{"compound": "CuHgInTe3", "space_group": "Cm", "method": "r2SCAN+rVV10", "theoretical bandgap energy [eV]": 0.00}
{"compound": "MnNiAl2", "space_group": "P4/mmm", "method": "r2SCAN", "density ρ [g/cm3]": 5.48, "energy relative to the most stable decomposition products [meV per atom]": 9, "cohesive energy of the solid [eV per atom]": 4.26, "D(E_F) [per eV per atom]": 0.46}
{"compound": "Zn2Sn3O8(11-20) surface", "space_group": "P63mc", "method": "r2SCAN", "E_surf [J m⁻²]": 0.94}
{"compound": "Mg7ZnSb8F40", "space_group": "P1", "method": "r2SCAN", "G-modulus [GPa]": 28, "Young's modulus of elasticity [GPa]": 71}
{"compound": "MgGaAlO4", "space_group": "P4122", "system": "antisite magnesium on the gallium sublattice", "method": "r2SCAN, against HSE06's band edges", "E_A − E_V [eV]": 1.67, "ionisation energy of the defect's deepest level with respect to the closer band edge [eV]": 1.67}
{"compound": "TaV3C(100) surface", "space_group": "Pnma", "method": "PBEsol", "E_surf [J m⁻²]": 3.08}
{"compound": "Nb2(PO4)3", "space_group": "R-3c", "method": "r2SCAN+rVV10", "bulk modulus [GPa]": 77}
{"compound": "BaAgSeF", "space_group": "P4/nmm", "method": "r2SCAN+rVV10", "bulk modulus [GPa]": 57}
{"compound": "Cs8Hg7RhH8F48", "space_group": "Cm", "method": "r2SCAN", "volume [Å³ per atom]": 16.4}
{"compound": "double perovskite Sr2NdBiO6", "method": "r2SCAN", "density ρ [g/cm3]": 6.65, "energy relative to the most stable decomposition products [meV per atom]": -25}
{"compound": "LaCu4", "space_group": "I-4m2", "method": "PBEsol", "density ρ [g/cm3]": 8.11, "energy relative to the most stable decomposition products [meV per atom]": 9, "D(E_F) [per eV per atom]": 0.47}
{"compound": "K2Zn3S4", "space_group": "Ibam", "method": "HSE06", "theoretical bandgap energy [eV]": 3.86, "expt.": "K2Zn3S4 (P2/c): band gap = 3.7 eV (powder, diffuse reflectance)"}